Simulation summary

Compound & Space group & System & Functional & Result & experimental value \\
\hline
InAl$_2$NP$_2$ & No. 119 & - & PBE+D3 & calculated direct band gap 0.268 eV & - \\
ordered As$_2$Se$_{0.5}$S$_{0.5}$ & No. 164 & - & r²SCAN+rVV10 & cell volume per atom 21.8 A^3/atom & - \\
InGa$_2$N$_3$ (indium gallium nitride) & No. 146 & - & DFT (PBEsol) & hole eff. mass (directional harmonic avg.) 0.280 m₀ & - \\
cadmium oxide & No. 136 & - & DFT (PBE) & cell volume per atom 17.9 A^3/atom & CdO (Fm-3m): volume = 12.94 Å³/atom (diffraction) \\
RbAgGeF$_6$ & No. 156 & uniaxial strain ∥ [0001]: +1.6% & r2SCAN meta-GGA & calculated band gap 3.44 eV & - \\
In$_2$B$_2$N$_3$P & No. 156 & fixed Ga$_2$B$_2$N$_3$P cell & DFT-LDA & electronic density of states near the Fermi level (within about 0.2 eV) 0.273 states/eV per atom & - \\
CaSrTi$_2$O$_6$ (calcium strontium titanium oxide) & No. 38 & (001) plane strained biaxially by -3% & r2SCAN meta-GGA & cell volume per atom 11.3 A^3/atom & - \\
PbZrS$_3$ (lead zirconium sulfide) & No. 62 & (010) plane strained biaxially by -1.2% & DFT-LDA & calculated band gap 1.16 eV & - \\